{"formula": "MgIr2Sn2 intermetallic", "sg": "P-3m1, #164", "xc": "HSE06", "remark": "without LO-TO splitting", "highest phonon wavenumber at q = 0 (without LO–TO splitting) [cm-1]": 303}
{"formula": "ordered InAs0.25P0.75", "sg": "Pm-3m, #221", "xc": "GFN1-xTB (tight binding)", "lowest zone-center optical phonon frequency (negative if imaginary) [cm-1]": 32.11}
{"formula": "rubidium copper chloride RbCuCl2", "sg": "C2/m, #12", "xc": "PBEsol", "highest zone-center phonon frequency of the computed cell [cm-1]": 426.5}
{"formula": "AlSnSe2", "sg": "I4/mcm", "xc": "r2SCAN", "ρ_calc [g cm⁻³]": 4.756, "mean nearest-neighbour (NN) spacing [angstrom]": 2.586, "a-axis length [angstrom]": 8.242, "unit-cell edge length c [angstrom]": 6.242, "average nearest-neighbor distance around Se (CN = 2) [angstrom]": 2.413}
{"formula": "Ag2CuSnS4", "sg": "I-4", "xc": "LDA", "DOS within ~0.2 eV of EF [states/eV per atom]": 0.545}
{"formula": "MgGeBi2", "sg": "I-42d, #122", "xc": "PBEsol", "remark": "without LO-TO splitting", "highest phonon wavenumber at q = 0 (without LO–TO splitting) [cm-1]": 227}
{"formula": "ordered Ti2Mo0.5W0.5Al3", "sg": "C2/m, #12", "case": "-0.8% uniaxial strain parallel to [010]", "xc": "SCAN+rVV10", "DOS within ~0.4 eV of EF [states/eV per atom]": 0.597}
{"formula": "NiAs-type barium monoxide", "sg": "P63/mmc, #194", "case": "+2.4% [1-100] uniaxial strain, lateral dimensions fixed", "observed": "unstrained BaO (Fm-3m): highest zone-centre phonon 146 cm⁻¹ (infrared TO mode)", "xc": "r2SCAN", "remark": "without LO-TO splitting", "highest phonon wavenumber at q = 0 (without LO–TO splitting) [cm-1]": 422}